Computed values

We ran HISS on caesium germanium iodide in #160 and found that its calculated bandgap energy Eg from HISS is 1.26 eV and its calculated smallest vertical gap relative to the band gap Eg, both from HISS is 0.00 eV. When it is measured, the band gap is 1.63 eV.